Calculations on AlH3 (alane) in Pnnm (-1.5% (010) biaxial strain) with PBEsol yield a volume of 9 Å³ per atom. In the lab, unstrained AlH3 (Pnnm) shows a volume of 9.52 Å³/atom (293 K, diffraction).
Calculations on SnS (tin(II) sulfide) in Pnma with PBEsol yield a volume of 23 Å³ per atom. In experiments on SnS (Pnma), the volume is 24.19 Å³/atom (diffraction).
Calculations on Bi (bismuth) in P4/nmm (under an applied pressure of 1 GPa) with optB88-vdW yield a volume of 34 Å³ per atom. Experimentally, Bi (R-3m) at ambient pressure has a volume of 35.38 Å³/atom (diffraction).
Calculations on HfNbO4 in Pmmn (+1.5% (001) biaxial strain) with r2SCAN+rVV10 yield a volume of 11 Å³ per atom.
Calculations on brookite titania in Pbca with PBEsol yield a volume of 11 Å³ per atom. In experiments on it, the volume is 10.72 Å³/atom (diffraction).
Calculations on Sn5Ge in Cm (+2.4% biaxial strain in the (010) plane) with GFN1-xTB (tight binding) yield a volume of 33 Å³ per atom.
With GFN1-xTB (tight binding), we obtain for WMo3Se8 in Pmm2 (remark: doubtful: it relaxed to a cell whose proportions differ from the given one's by over 8%) a volume of 20 Å³ per atom.
Calculations on Ba2BiNbO6 in P4/mmm with LDA yield a volume of 15 Å³ per atom.
With PW91, we obtain for PtNi3Pb4 in R3m a volume of 20 Å³ per atom.
With LDA, we obtain for alpha-stannous oxide in P4/nmm (-0.8% (100) biaxial strain) a volume of 17 Å³ per atom. As measured, unstrained SnO (P4/nmm) has a volume of 17.46 Å³/atom (diffraction).
Calculations on rhombohedral BaTiO3 in R3m (+2.4% biaxial strain in the (0001) plane) with vdW-DF-cx yield a volume of 13 Å³ per atom. Experiment gives unstrained BaTiO3 (R3m) a volume of 12.84 Å³/atom (diffraction).
Calculations on BC2N in P2221 with MS2 yield a volume of 6 Å³ per atom.
With SevenNet-l3i5 (machine-learned potential), we obtain for TaNbO5 in P21/m (+1.2% (001) biaxial strain) a volume of 14 Å³ per atom.
Calculations on CoPdGe2 in Pmn21 with LDA yield a volume of 14 Å³ per atom.
Calculations on Al7P3As2Sb2 in R3m (-4.5% (0001) biaxial strain) with PBEsol yield a volume of 22 Å³ per atom.
Calculations on Ag3Se2 in P-421m with r²SCAN yield a volume of 23 Å³ per atom.
Calculations on ZnC2S4 in P21/c (uniaxially strained by -1% along [001]) with r2SCAN+D3(BJ) yield a volume of 18 Å³ per atom.
Calculations on 4H-zinc sulphide in P63mc with Stillinger-Weber (force field) yield a volume of 20 Å³ per atom. Measurements on it find a volume of 19.81 Å³/atom (4-layer polytype, diffraction).
Calculations on HfZrTi2Si4 in Pm with SevenNet-0 (machine-learned potential) yield a volume of 16 Å³ per atom.
Calculations on Ga3AlP4 in R3m (under an applied pressure of 1.5 GPa) with GFN1-xTB (tight binding) yield a volume of 22 Å³ per atom.
Calculations on thortveitite-type Mg2As2O7 in C2/m with PBEsol yield a volume of 12 Å³ per atom. In the lab, it shows a volume of 11.77 Å³/atom (diffraction).
Calculations on quartz (silicon dioxide) in P3221 with non-SCC DFTB (tight binding) yield a volume of 12 Å³ per atom. Measurements on it find a volume of 12.54 Å³/atom (diffraction).
With PBE, we obtain for In4SiGe3O14 in R-3m (-1% uniaxial strain along [1-100]) a volume of 11 Å³ per atom.
Calculations on CoNiGeSi in Pmmm (at 12 GPa) with rSCAN yield a volume of 11 Å³ per atom.
Calculations on Na2CdPbO4 in I-4m2 (at 3 GPa) with MACE-MPA-0 (machine-learned potential) yield a volume of 13 Å³ per atom.
With LDA, we obtain for InAsAl2P4 in P3m1 a volume of 22 Å³ per atom.
Calculations on Co2PtNiSi4 in Pm (uniaxially strained by +1.2% along [010]) with r²SCAN yield a volume of 13 Å³ per atom.
With PBEsol, we obtain for anhydrite (calcium sulphate) in Cmcm (-4.5% (010) biaxial strain) a volume of 12 Å³ per atom. Measurements on unstrained CaSO4 (Cmcm) find a volume of 12.73 Å³/atom (diffraction).
With CHGNet 0.3.0 (machine-learned potential), we obtain for C15 YRh2 (-0.75% (001) biaxial strain) a volume of 18 Å³ per atom. When unstrained YRh2 (Fd-3m) is measured, the volume is 17.29 Å³/atom (diffraction).
With PET-OMAD-S (machine-learned potential), we obtain for Ga5AlN6 in Cm (+1.6% (001) biaxial strain) a volume of 11 Å³ per atom.
Calculations on BaSrHf2O6 in P4/mmm (+1.5% (001) biaxial strain) with r²SCAN yield a volume of 14 Å³ per atom.
Calculations on Mg2Cd2ZnHgTe6 in C2 with r²SCAN yield a volume of 34 Å³ per atom.